- kotulskite (PdTe), P = 1 GPa: PBEsol length of lattice vector a 4.147 Å, unit-cell parameter c 5.596 Å, density ρ 9.326 g/cm^3, average distance from each atom to its closest neighbor 2.773 Å, shortest Te–X distance (X in the first shell) 2.773 Å, maximum first-shell Te–neighbour separation r_max 2.773 Å; vs experiment: PdTe (NiAs-type hexagonal, P63/mmc) at ambient pressure: a = 4.152, c = 5.671 Å (powder X-ray diffraction); PdTe (kotulskite, nickeline type, P63/mmc) at ambient pressure: density 9.18 g/cm³
- cubic CaF2, P = 10 GPa: PBEsol length of lattice vector a 5.262 Å, density ρ 3.559 g/cm^3, average distance from each atom to its closest neighbor 2.279 Å, shortest Ca–X distance (X in the first shell) 2.279 Å, maximum first-shell Ca–neighbour separation r_max 2.279 Å, ΔV/V0 -8.825 %; vs experiment: CaF2 (Fm-3m) at ambient pressure: a = 5.463 Å; CaF2 (fluorite, Fm-3m) at ambient pressure: density 3.2 g/cm³ (specific gravity)